formula, space group, system, method, result, observed
dyscrasite (Ag3Sb), #25, -, DFT (r2SCAN), lattice parameter a 3.189 angstrom; lattice parameter b 4.712 angstrom; c lattice constant 5.239 angstrom; density 9.393 g/cm3; average nearest-neighbor distance 2.922 angstrom; minimum first-shell coordination distance d_min of Ag 2.898 angstrom, "a = 3.008, b = 4.828, c = 5.214 Å (on the paper's own axes), density 9.712 g/cm³ (dyscrasite, measured on natural mineral)"
trigonal Be2TaScSn2, #164, at p = 4 GPa, MACE-MPA-0 (machine-learned potential), volume per atom 16.5 Å³ per atom, -